Task: estimate the BEEF-vdW result for Mo2Ru4CuAl (space group R-3m, rhombohedral).
Answer: volume 14.2 Å³/atom

Task: estimate the r2SCAN+SOC result for ordered PtI0.5Br1.5 (space group P1, triclinic) (remark: doubtful: it includes the strain energy of another functional's geometry).
Answer: energy of mixing from PtI2 and PtBr2 in the P21/c structure 5.118 meV/atom

Q: What does DFT-LDA give for CV2 (space group P-3m1)?
A: The density of states within about 0.2 eV of the Fermi level is 0.562 states/eV per atom.

Q: What does HSE06 hybrid DFT give for NbVW2 (space group Fm-3m)?
A: The calculated band gap is 0.00 eV.

Q: What does r2SCAN meta-GGA give for Mg4HgSSe4 (space group R3m, rhombohedral) (remark: without LO-TO splitting)?
A: The highest zone-center phonon frequency is 367 cm-1.

Q: What does r2SCAN meta-GGA give for Na2CaGeCl6 (space group R3, rhombohedral) (under 2 GPa pressure)?
A: The lattice constant a is 6.789 Å, the lattice constant c is 18.19 Å, the density is 2.548 g/cm³, the mean distance to the nearest neighbour is 2.655 Å, the shortest distance from Ge to its first shell of neighbours is 2.632 Å and the longest distance from Ge to its first shell of neighbours is 2.674 Å.

Task: estimate the HSE06 hybrid DFT result for Y2AlSi2 (space group Immm, orthorhombic) (biaxial ε_∥ = -0.5%, (001) plane).
Answer: density of states within about 0.2 eV of the Fermi level 0.365 states/eV per atom, energy relative to the unstrained cell 0.520 meV/atom and mean in-plane stress, positive in tension -0.882 GPa

Q: What does r2SCAN meta-GGA give for Pd2Cu2InSn (space group I4mm)?
A: The formation energy is -0.25 eV/atom.

Task: estimate the DFT-LDA result for CsYSe2 (space group R3m) (remark: doubtful: it includes the strain energy of another functional's geometry).
Answer: formation energy -1.77 eV/atom

Q: What does SevenNet-0 (machine-learned potential) give for chalcopyrite silver indium disulfide?
A: The volume is 25.4 Å³/atom.
Experimentally, it has a volume of 24.16 Å³/atom (diffraction).

Task: estimate the r2SCAN+rVV10 result for Y2MnFe3Al4C2 (space group Fmmm).
Answer: formation energy -0.23 eV/atom

Q: What does AM05 give for HfRuIr6 (space group P4/mmm, tetragonal)?
A: The formation energy is -0.36 eV/atom.